Calculated properties

We ran PBEsol on Cr6IrRh in Pm-3 and found that its density of states within about 0.4 eV of the Fermi level is 1.390 states/eV per atom and its energy of mixing from Cr3Ir and Cr3Rh in the Pm-3n structure is -0.722 meV/atom. When the (110) surface of Al2GeSe in I-42d, No. 122 (film thickness 4.1 Å) is calculated with SOGGA (remark: doubtful: it includes the strain energy of another functional's geometry), the surface energy is 0.59 J/m². When the (010) surface of Ag2Se3Sn in Fdd2, No. 43 (film thickness 19.2 Å) is calculated with N12-SX, the ionization energy is 5.60 eV. We ran r2SCAN on a substitutional lead impurity at the cadmium site in CdCN2 (cadmium cyanamide) in R-3m, No. 166 (on 1 of 13 sublattice sites) and found that its lattice constant a is 3.577 Å, its lattice constant c is 14.60 Å, its mean distance from the doped site to its 6 nearest neighbours is 2.589 Å and its change in volume per atom is 2.007 %. When a neutral palladium-on-tantalum antisite defect in PdTaZn2 in P4/mmm, No. 123 (supercell of 32 atoms) is calculated with HSE06, the density of states within about 0.4 eV of the Fermi level is 0.368 states/eV per atom. When In3Ga5P4As4 in Cm is calculated with GFN1-xTB (tight binding), the energy of mixing from In2PAs and Ga2PAs in the Pmc21 structure is -152.9 meV/atom. We ran r2SCAN+D3(BJ)-ATM on a sheet of La2GeI2 in R-3m (3 layers) and found that its electron affinity is 4.42 eV. When NpAl2 in Fd-3m is calculated with PBEsol, the lattice constant a is 7.656 Å. As measured, NpAl2 (Fd-3m) has a = 7.785 Å (X-ray diffraction).